Computed values

We ran GW (G₀W₀@PBE) on CdI2-type NiO<sub>2</sub> (-1.5% biaxial strain parallel to (0001)) and found that its theoretical direct gap E<sub>g</sub>,dir is 1.833 eV.

When ordered Sn<sub>0.5</sub>GeSi<sub>1.5</sub>N<sub>4</sub> in Pm (+3.6% biaxial strain in (001), no Poisson relaxation) is calculated with PBE0@PBE, the theoretical direct gap E<sub>g</sub>,dir is 4.202 eV.

We ran PBE0@PBE on 4H-SiC in P6<sub>3</sub>mc (external pressure of 10 GPa) and found that its theoretical direct gap E<sub>g</sub>,dir is 5.101 eV. As measured, SiC (cubic, F-43m) at ambient pressure has a smallest direct gap of 6.0 eV (300 K).

We ran HSE06@PBE on TlTaO<sub>4</sub> in Cmc2<sub>1</sub> and found that its theoretical direct gap E<sub>g</sub>,dir is 2.095 eV.

When wurtzite GaN (applied [0001]–[11-20] shear of +5.4%) is calculated with HSE06@PBE, the theoretical direct gap E<sub>g</sub>,dir is 2.762 eV. In the lab, unstrained GaN (hexagonal, P63mc) shows a band gap of 3.5 eV (0 K).

When ZrSi<sub>2</sub>C<sub>3</sub> in P6<sub>3</sub>mc is calculated with HSE03, the theoretical direct gap E<sub>g</sub>,dir is 1.158 eV.

We ran PBE0@PBE on Mg3Zn4O7 in Cm (Cm order with 52% unlike pairs) and found that its theoretical direct gap E<sub>g</sub>,dir is 4.192 eV.

When 2H-CuScO<sub>2</sub> in P6<sub>3</sub>/mmc (-3% biaxial strain in (0001), no Poisson relaxation) is calculated with DFT (PBEsol), the theoretical direct gap E<sub>g</sub>,dir is 2.211 eV. Experimentally, unstrained CuScO2 (3-layer polytype, R-3m) has an optical gap of 3.88 eV (powder, UV-vis absorption spectra).

We ran GW (G₀W₀@PBE) on rutile SnO2 in P42/mnm and found that its theoretical direct gap E<sub>g</sub>,dir is 2.508 eV. In experiments on it, the band gap is 3.47 eV (298 K).

When TiO<sub>2</sub> in P6<sub>2</sub>22 is calculated with PBE+U, the theoretical direct gap E<sub>g</sub>,dir is 3.629 eV. Measurements on TiO2 (anatase, I41/amd) find a smallest direct gap of 3.5 eV.

We ran HSE06@PBE on SnO in Cmce and found that its theoretical direct gap E<sub>g</sub>,dir is 2.398 eV. Experimentally, SnO (P4/nmm) has a smallest direct gap of 2.27 eV.

When YSc<sub>2</sub>N<sub>3</sub> in P-3m1 (+2% axial strain in the [0001] direction) is calculated with PBEsol0 (remark: doubtful: the step to a band edge, which was taken from another method's bands, may not hold here), the theoretical direct gap E<sub>g</sub>,dir is 2.418 eV.